First-principles data

Within r2SCAN, Fe2Pd3Pt2Ni in Amm2, no. 38 is found to have a theoretical band gap of 0.00 eV.

Within PBEsol, CaPbY4O8 in F-43m, no. 216 is found to have a volume of 16.0 Å³/atom.

Co2P2O7 in P21/c was studied in r2SCAN, where its volume equals 10.7 Å³/atom. As measured, it has a volume of 10.72 Å³/atom (293 K, diffraction).

SrMg2Ag4 in I4/mmm, no. 139 was studied in PET-OMat-S (machine-learned potential), where its lowest optical phonon at the zone centre (negative if imaginary) equals 64.63 cm⁻¹.

Within MS-B86bl, Ga5AlN2As4 in Cm, no. 8 is found to have a theoretical band gap of 0.00 eV.

Within r2SCAN, BaSe2S in P-42_1m, no. 113 is found to have a hole mass (harmonic mean over directions) of 0.968 m_e.

In8AsP3Sb4 in C2, no. 5 was studied in r2SCAN, where its mean distance from the In site to its 4 nearest neighbours equals 2.709 Å.

ZrGeO4 in Pmmm, no. 47 was studied in SevenNet-0 (machine-learned potential), where its bulk modulus equals 192 GPa. In the lab, ZrGeO4 (I41/a) shows a bulk modulus of 238 GPa (high-pressure angle-dispersive powder X-ray diffraction).

Within BEEF-vdW, CoGe2 in C2/m, no. 12 ((001)-plane biaxial strain: +1%) is found to have a density of states within about 0.2 eV of the Fermi level of 0.516 states/eV per atom.

Y2PdZnO6 in R-3, no. 148 was studied in PBEsol, where its hole mass (harmonic mean over directions) equals 1.650 m_e.

Within PBEsol, FrLiHgSe2 in I-4m2, no. 119 is found to have a volume of 28.2 Å³/atom.

Within r2SCAN, Bi2WO6 in Aea2 (remark: doubtful) is found to have a mean electron effective mass of 2.21 m_e.

BaSr2SnO in P4/mmm, no. 123 was studied in PBEsol, where its lowest optical phonon at the zone centre (negative if imaginary) equals 63.33 cm⁻¹.

Au in I4/mmm was studied in optB88-vdW, where its volume equals 18.2 Å³/atom. When Au (Fm-3m) is measured, the volume is 16.96 Å³/atom (diffraction).

Hf2CoCu3Al2 in P3m1, no. 156 was studied in r2SCAN, where its density of states within about 0.2 eV of the Fermi level equals 0.483 states/eV per atom.

Within r²SCAN+D3(BJ), CaAu2GeS2Se2 in C2, no. 5 ((100)-plane biaxial strain: -1.2%) is found to have a hole mass (harmonic mean over directions) of 0.588 m_e, an energy relative to the unstrained cell of 1.058 meV/atom and a mean in-plane stress, positive in tension of -0.540 GPa.